Simulation summary

With PBEsol, we obtain for WTaGe2Si2 (P4mm, No. 99) (remark: doubtful) an intraband plasma energy for polarisation parallel to the c axis of 2.280 eV and a (ρλ)_c of 59.05 10⁻¹⁶ Ω m².
Calculations on SrMg2Sb2 (P-3m1, No. 164) with PBEsol yield a harmonic mean of the directional hole effective masses of 0.235 m₀, a polycrystalline shear modulus in the Voigt-Reuss-Hill approximation of 26.98 GPa, a modulus of elasticity (Hill average) of 66.32 GPa, an elastic stiffness constant C11 of 79.58 GPa and an elastic stiffness constant C12 of 26.03 GPa.
Calculations on InAl2Sb3 (I-4m2, No. 119) with PET-OMAD-S (machine-learned potential) yield a volume per atom of 31 Å^3/atom.
Calculations on AgMgPdSn (F-43m, No. 216) (at the lattice parameters of LiMgPdSn) with optB88-vdW yield a density of states within about 0.2 eV of the Fermi energy of 0.253 states/eV per atom and an average vF of 10.93 10⁵ m/s.
With HSE06, we obtain for rhombohedral Al4C3 (R-3m, No. 166) (under uniaxial strain of +1.6% in the [0001] direction) a calculated minimum direct energy gap of 2.943 eV.
Calculations on TaWMoRu (F-43m, No. 216) with PBEsol yield an elastic stiffness constant C44 of 118.6 GPa, a direction-averaged Drude plasma frequency of 5.039 eV, a mean ρ0 × λ over crystal directions of 9.231 10⁻¹⁶ Ω m², a VRH Poisson's ratio of 0.315, a longitudinal sound velocity vl (polycrystalline) of 5.457 km/s and an isotropic aggregate VS of 2.838 km/s.
With PBEsol, we obtain for ilmenite MgSnO3 (remark: without LO-TO splitting) a highest optical phonon frequency at Γ of 615 cm-1.
With PBEsol, we obtain for CsAu3Se2 (P-3m1, No. 164) an elastic stiffness constant C13 of 11.04 GPa, an elastic stiffness constant C33 of 11.65 GPa, an elastic stiffness constant C44 of 11.27 GPa, a VRH Poisson's ratio of 0.296, a longitudinal sound velocity vl (polycrystalline) of 1.617 km/s and an isotropic aggregate VS of 0.870 km/s.
In the lab, Ag (Fm-3m) shows a C11 of 124 GPa (A1, single crystal, 298 K, adiabatic), a C12 of 92 GPa (cubic, single crystal, 298 K, adiabatic), a C44 of 46.1 GPa (fcc, 298 K), a Poisson's ratio of 0.38 (fcc), a longitudinal speed of sound of 3.7 km/s (isotropic material) and a transverse speed of sound of 1.59 km/s (polycrystal, 293 K). With LDA, we obtain for Ag (Fm-3m, No. 225) an elastic stiffness constant C11 of 162.3 GPa, an elastic stiffness constant C12 of 124.8 GPa, an elastic stiffness constant C44 of 65.12 GPa, a VRH Poisson's ratio of 0.368, a longitudinal sound velocity vl (polycrystalline) of 4.137 km/s and an isotropic aggregate VS of 1.889 km/s.
With PBEsol, we obtain for CaPd2Si2 (I4/mmm, No. 139) (at the lattice parameters of CaNi2Si2) a mean nearest-neighbor separation of 2.428 angstrom and a Pd-site bond length averaged over the 4 nearest neighbours of 2.355 angstrom.
Calculations on bct In (under biaxial strain of +0.5% in the (001) plane) with PET-OMAD-S (machine-learned potential) (remark: doubtful) yield an E_strained − E_unstrained of 0.022 meV atom⁻¹ and an avg. in-plane stress (+ = tension) of 0.021 GPa.
Calculations on luzonite AlGa3As4 (P-43m) with PBEsol yield a polycrystalline shear modulus in the Voigt-Reuss-Hill approximation of 41.87 GPa, a modulus of elasticity (Hill average) of 104.7 GPa, a highest Γ-point phonon frequency of the simulation cell of 355.0 cm-1, a GaAs–AlAs mixing energy (F-43m endmembers as reference) of 3.390 meV atom⁻¹, a VRH Poisson's ratio of 0.251 and a Vickers hardness HV from an empirical formula of 6.322 GPa.
When PtSb (P63/mmc) is measured, the volume is 20.20 Å³/atom (diffraction). Calculations on NiAs-type PtSb (P63/mmc) with MACE-MPA-0 (machine-learned potential) yield a volume per atom of 21 Å^3/atom.
With RPBE, we obtain for NiCuSn (P3m1, No. 156) (remark: doubtful: it includes the strain energy of another functional's geometry) a formation energy from the elements of 0.3 eV/atom.
With LDA, we obtain for YLuV2O8 (I-4m2, No. 119) an isotropic aggregate VS of 3.208 km/s and a Debye characteristic temperature from elastic data of 463.1 K.
With PBEsol, we obtain for AlB2-type LuB2 (P6/mmm, No. 191) (remark: doubtful) a room-temperature resistivity of 10 μΩ·cm.
With PBEsol, we obtain for HfVN2 (R3m, No. 160) an elastic stiffness constant C12 of 163.9 GPa, an elastic stiffness constant C13 of 135.8 GPa, an elastic stiffness constant C33 of 321.4 GPa, an elastic stiffness constant C44 of 64.34 GPa, a direction-averaged Drude plasma frequency of 3.386 eV and an ab-plane unscreened plasma frequency of 3.581 eV.
With PBE, we obtain for HfGeO4 (I41md, No. 109) a harmonic mean of the directional hole effective masses of 1.808 m₀ and a GeO2–HfO2 mixing energy (P42/mnm endmembers as reference) of 83.25 meV atom⁻¹.
In the lab, unstrained InTe (Fm-3m) shows an electron–phonon coupling constant of 0.78 (polycrystal, by McMillan's formula, McMillan equation from Tc and calorimetric Debye temperature). With PBEsol, we obtain for rock-salt InTe (under biaxial strain of -1% in the (111) plane) a phonon-limited in-plane resistivity ρab at room temperature of 17.61 μΩ·cm, a c-axis resistivity due to electron-phonon scattering at room temperature of 16.82 μΩ·cm, a total EPC strength λ of 0.619 and an electron mean free path (EMFP) at room temperature of 6.878 nm.
With PBEsol, we obtain for BaAuSb (P63/mmc) a polycrystalline shear modulus in the Voigt-Reuss-Hill approximation of 29.08 GPa, a modulus of elasticity (Hill average) of 73.43 GPa, an elastic stiffness constant C11 of 116.4 GPa, an elastic stiffness constant C12 of 47.85 GPa, an elastic stiffness constant C13 of 27.93 GPa and an elastic stiffness constant C33 of 58.87 GPa.
Experimentally, unstrained SnO2 (P42/mnm) has a volume of 11.92 Å³/atom (diffraction). With AM05, we obtain for rutile SnO2 (P42/mnm) (+0.75% biaxial strain in the (001) plane) a volume per atom of 13 Å^3/atom.
With SevenNet-l3i5 (machine-learned potential), we obtain for NbTiMo (I4mm, No. 107) (remark: doubtful: the cell is unstable against strain in DFT) a bulk modulus K of 167 GPa.
Experimentally, KInS2 (R-3m) has a = 3.875, c = 21.794 Å (α-NaFeO2 type, normal conditions, quenched high-pressure phase). With PBEsol, we obtain for KInS2 (R-3m, No. 166) a density ρ of 3.850 g/cm³, a mean nearest-neighbor separation of 2.772 angstrom, a unit cell dimension a of 3.878 angstrom, a c-axis length of 21.66 angstrom and an In-site bond length averaged over the 6 nearest neighbours of 2.653 angstrom.
With PBEsol, we obtain for B11 TiAu a phonon-limited in-plane resistivity ρab at room temperature of 12.49 μΩ·cm, a c-axis resistivity due to electron-phonon scattering at room temperature of 29.81 μΩ·cm, a total EPC strength λ of 0.229 and an electron mean free path (EMFP) at room temperature of 9.134 nm.